Al₂GaN₃ (P6₃mc), Si(Ga) defect, with 25% silicon | PBE+D2 (remark: doubtful) | calculated maximum bandgap in the neighbourhood of the Fermi energy: 2.450 eV; vs experiment: Al2GaN3 (alloy, P63mc): band gap 4.87 eV (film, optical transmittance and reflectance)